Simulation summary

DFT-PBEsol run on WS₂, S_{W}⁰ in a sheet, supercell of 36 atoms finished: ionization potential = 5.3 eV
DFT-r2SCAN run on HfTi₅N₆ (P-1) finished: mean density of states in a window of roughly ±0.4 eV centred on E_F = 0.395 states/eV per atom
DFT-r2SCAN run on normal spinel MgGa₂O₄, Hᵢ⁰, supercell size: 28 atoms, reference: pure elements (remark: doubtful: it includes the strain energy of another functional's geometry) finished: ΔE_f = 3.7 eV
DFT-PBE run on Sn₂GeSiO₈ (Cmm2), V_{Sn}⁰ (site 1 of 2), supercell of 24 atoms finished: computed largest spacing between adjacent energy levels near the Fermi level = 1.888 eV, computed highest occupied to lowest unoccupied eigenvalue gap = 0.000 eV
DFT-PBE run on CdTiO₃ (R3c) finished: volume = 12 Å³/atom; vs experiment: CdTiO3 (Pna21): volume 11.03 Å³/atom (diffraction)
Stillinger-Weber (force field) run on Zn₅SeTe₄ (R3m) finished: volume = 27 Å³/atom
DFT-PBEsol run on antifluorite Na₂O, (1 1 1) face, 12.8 Å thin film finished: EA = 1.4 eV
DFT-r2SCAN run on AgCuAl (Imm2), (1 0 0) face, 9.1 Å thin film finished: average nearest-neighbour interatomic distance = 2.562 Å, z_max − z_min of the slab's atomic positions = 7.737 Å, min. internuclear distance = 2.444 Å
DFT-PBEsol run on RuIr (R-3m), (11-20) face, 8.0 Å thin film finished: surface energy σ = 3.4 J/m²
rev-vdW-DF2 run on CrCl3 (C2/m) finished: net magnetization = 0.8 Bohr magnetons per atom; vs experiment: CrCl3 (rhombohedral low-temperature phase, R-3): saturation moment per atom 0.75 μB (in a saturating field, 2 K, magnetization)
DFT-PBEsol run on B1 SrO, K_{Sr}, 1 out of 16 finished: net spin magnetic moment per cell = 0.934 Bohr magnetons, highest spin magnetic moment among all atomic sites = 0.084 Bohr magnetons
DFT (LDA) run on NiAs-type SnCu, V_{Cu}⁰, supercell of 32 atoms finished: mean radial shift ⟨Δr⟩ of the defect's first neighbours (negative if inward) = -0.067 Å, maximum displacement of a host atom from its unrelaxed position = 0.087 Å